- Al2 Bi1 P1 in Pmc2₁: PBEsol shear modulus (Hill average) 30.18 GPa, Young's modulus (Hill average) 77.78 GPa, Poisson's ratio (Hill average) 0.288, longitudinal speed of sound in a polycrystal 4.605 km/s, transverse speed of sound in a polycrystal 2.511 km/s
- Ni1 Sn1 in P6/mmm: MACE-MPA-0 (machine-learned potential) lowest optical phonon at the zone centre (negative if imaginary) 71.39 cm⁻¹
- Ag3 Au1 Sn2 in P3̄m1: PBEsol resistivity times mean free path, ρλ (along c) 10.72 10⁻¹⁶ Ω m²
- Mo1 S2 Se6 W3 in P3m1, biaxially strained by +0.75% in the (0001) plane: r²SCAN+D3(BJ) volume 20.1 Å³ per atom
- chalcopyrite MgGeP₂: r2SCAN volume 22.0 Å³ per atom
- Br1 N1 Ti1 in R3̄m, with the lattice vectors of ZrNBr: HSE06+D3(BJ) lowest optical phonon at the zone centre (negative if imaginary) 83.47 cm⁻¹
- C1 Si1 in Cmmm, at 8 gigapascals: PET-OMAD-S+D3(BJ) (machine-learned potential) volume 13.0 Å³ per atom; vs experimental value: C1 Si1 (R3m) at ambient pressure: volume 10.35 Å³/atom (diffraction)
- ZrTiZn4 in F-43m, +2.25% biaxial strain in the (001) plane, other dimensions held: PET-OMat-S (machine-learned potential) energy relative to the unstrained cell 11.26 meV/atom, mean in-plane stress, positive in tension 4.708 GPa